Within r²SCAN+rVV10, triclinic C₂₈H₂₆Mn₂N₄O₁₀ (No. 2) is found to have a slope of Eg versus pressure of -163 meV/GPa, a calculated slope of Eg versus the natural logarithm of volume of 2.99 eV, a calculated direct-gap volume deformation potential aV of 2.56 eV, a logarithmic volume derivative of the magnetic moment of -0.03 and a K of 18.3 GPa.
monoclinic phosphoric acid (H₃PO₄) (No. 14) was studied in r²SCAN+rVV10, where its slope of Eg versus pressure equals 89.6 meV/GPa, its calculated slope of Eg versus the natural logarithm of volume equals -1.67 eV, its calculated direct-gap volume deformation potential aV equals -1.67 eV and its K equals 18.6 GPa.
CaZrO3 (I4/mcm) was studied in r2SCAN, where its slope of Eg versus pressure equals 5.7 meV/GPa, its calculated slope of Eg versus the natural logarithm of volume equals -0.90 eV, its calculated direct-gap volume deformation potential aV equals -1.06 eV and its K equals 159 GPa. In experiments on CaZrO3 (Pnma), the bulk modulus is 154 GPa (high-pressure diffraction).
Within r2SCAN, hexagonal BaSr₂In₆O₁₂ (No. 174) is found to have a slope of Eg versus pressure of 41.5 meV/GPa, a calculated slope of Eg versus the natural logarithm of volume of -5.88 eV, a calculated direct-gap volume deformation potential aV of -6.67 eV and a K of 142 GPa.